First-principles data

When epsilon-FeSi-type nickel monosilicide ((001) biaxial strain, ε = +2.4%) is calculated with PW91, the electronic density of states near the Fermi level (within about 0.2 eV) is 0.312 states/eV per atom.
When Ni₃Sn₂Sb₂ (C2/m) is calculated with DFT (PBE), the electronic density of states near the Fermi level (within about 0.2 eV) is 0.448 states/eV per atom.
We ran DFT (LDA) on Zr₄CN₃ (Pm-3m) and found that its electronic density of states near the Fermi level (within about 0.2 eV) is 0.299 states/eV per atom.
When ThRh₂ (P6₃/mmc) is calculated with DFT (r2SCAN), the electronic density of states near the Fermi level (within about 0.2 eV) is 0.251 states/eV per atom.
We ran PBE+D3(BJ) on AlBNSb (P-6m2) (remark: doubtful) and found that its electronic density of states near the Fermi level (within about 0.2 eV) is 0.071 states/eV per atom.
When HfTi2TaN4 (P2/m) is calculated with AM05, the electronic density of states near the Fermi level (within about 0.2 eV) is 0.403 states/eV per atom.
When Ta2CO (P-6m2) is calculated with BLYP, the electronic density of states near the Fermi level (within about 0.2 eV) is 0.043 states/eV per atom.
When B2 ZrRu (Pm-3m) is calculated with DFT (r2SCAN), the electronic density of states near the Fermi level (within about 0.2 eV) is 0.253 states/eV per atom.
When TaSnSe₄ (P-3m1) is calculated with DFT (LDA), the electronic density of states near the Fermi level (within about 0.2 eV) is 0.347 states/eV per atom.
When fcc indium metal is calculated with DFT (PBE), the electronic density of states near the Fermi level (within about 0.2 eV) is 0.458 states/eV per atom and the mean Fermi speed is 14.24 10⁵ m/s.
We ran TPSS on AgMg2OH3 (P4/mmm) and found that its electronic density of states near the Fermi level (within about 0.2 eV) is 0.069 states/eV per atom.
We ran DFT (PBEsol) on TiNb₂CN₂ (Imm2) (uniaxial strain ∥ [001]: +2.25%) and found that its electronic density of states near the Fermi level (within about 0.2 eV) is 0.346 states/eV per atom, its strain energy is 6.104 meV per atom and its σ (uniaxial, tension positive) is 8.287 GPa.
When tetrataenite (NiFe) (uniaxial strain ∥ [100]: +1%) is calculated with optB88-vdW, the electronic density of states near the Fermi level (within about 0.2 eV) is 0.634 states/eV per atom, the mean Fermi speed is 4.699 10⁵ m/s, the spin polarization P close to the Fermi level is -45.56 %, the largest atomic spin magnetic moment is 2.580 Bohr magnetons, the strain energy is 0.878 meV per atom and the σ (uniaxial, tension positive) is 1.963 GPa. When unstrained NiFe (alloy, Fm-3m) is measured, the ordered moment is 2.6 μB (for Fe, neutron diffuse scattering).
We ran DFT (PBEsol) on a freestanding sheet of diindium tritelluride and found that its electronic density of states near the Fermi level (within about 0.2 eV) is 0.394 states/eV per atom and its in-plane ⟨Y_2D⟩ is 48.61 N/m.
When TiCuAl₂ (Imm2) is calculated with DFT (PBEsol), the electronic density of states near the Fermi level (within about 0.2 eV) is 0.880 states/eV per atom, the mean Fermi speed is 3.284 10⁵ m/s and the largest atomic spin magnetic moment is 0.000 Bohr magnetons.
When BaCoNiAs₂ (I-4m2) is calculated with DFT (LDA), the electronic density of states near the Fermi level (within about 0.2 eV) is 0.989 states/eV per atom and the spin polarization P close to the Fermi level is -10.95 %.
When Fe2CoNi2 (I4mm) is calculated with revTPSS, the electronic density of states near the Fermi level (within about 0.2 eV) is 0.854 states/eV per atom, the spin polarization P close to the Fermi level is -53.03 % and the largest atomic spin magnetic moment is 2.491 Bohr magnetons.
When In₃AlNSb₃ (Pmm2) ((001) biaxial strain, ε = +1%) is calculated with DFT (PBE), the electronic density of states near the Fermi level (within about 0.2 eV) is 0.185 states/eV per atom, the strain energy is 1.011 meV per atom and the mean in-plane normal stress in the tension-positive convention is 0.617 GPa.
When a sheet of MoTe2 (+3% biaxial strain in its plane) is calculated with DFT (LDA) (remark: doubtful), the electronic density of states near the Fermi level (within about 0.2 eV) is 0.249 states/eV per atom.
We ran DFT (PBEsol) on TaOTe (Pmn2₁) (at the lattice parameters of TaOSe) and found that its electronic density of states near the Fermi level (within about 0.2 eV) is 0.569 states/eV per atom.
We ran DFT (PBEsol) on CuSnF₆ (R-3) (uniaxial strain ∥ [0001]: +2%) and found that its electronic density of states near the Fermi level (within about 0.2 eV) is 0.515 states/eV per atom, its spin polarization P close to the Fermi level is -100 %, its largest atomic spin magnetic moment is 0.768 Bohr magnetons, its strain energy is 1.065 meV per atom and its σ (uniaxial, tension positive) is 1.038 GPa.
When AuGaS₂ (C2/m) is calculated with DFT (PBE), the electronic density of states near the Fermi level (within about 0.2 eV) is 0.289 states/eV per atom and the mean Fermi speed is 5.503 10⁵ m/s.
When HfCoGa₅ (P4/mmm) (at the lattice parameters of YCoGa₅) is calculated with DFT (PBE), the electronic density of states near the Fermi level (within about 0.2 eV) is 0.425 states/eV per atom.
When FeCoNi₂B₂ (Fmm2) ([100]–[010] shear strain: +2.25%) is calculated with DFT (LDA), the electronic density of states near the Fermi level (within about 0.2 eV) is 0.873 states/eV per atom, the spin polarization P close to the Fermi level is -40.48 % and the largest atomic spin magnetic moment is 2.223 Bohr magnetons.